formula	space group	case	theory	remark	highest zone-center phonon frequency [cm-1]	experiment
WNi	P4/mmm	-	LDA	without LO-TO splitting	230	-
Bi2Te3	-	sheet	PBE	without LO-TO splitting	142	-
cubic ordered Ga0.5Al0.5Ru	Fm-3m	constrained to the GaNi2Al lattice	r2SCAN	without LO-TO splitting	399	-
β-Ti3Au	-	+0.8% isotropic strain within the (001) plane	r2SCAN	without LO-TO splitting	315	-
trigonal Ga2Al5BN8	P3m1	-	MACE-MPA-0 (machine-learned potential)	without LO-TO splitting	1077	-
tetragonal ordered W0.5Mo0.5O3	P4cc	-1.6% isotropic strain within the (001) plane	PBEsol	without LO-TO splitting	1037	-
CdI2-type HfS2	-	-	rev-vdW-DF2	without LO-TO splitting	328	highest zone-centre phonon = 337.4 cm⁻¹ (1T, single crystal, 300 K, Raman scattering)
bismuth indium selenide BiInSe3	-	atomically thin sheet, in-plane strain: +1.6%, biaxial	CHGNet 0.3.0 (machine-learned potential)	without LO-TO splitting	137	-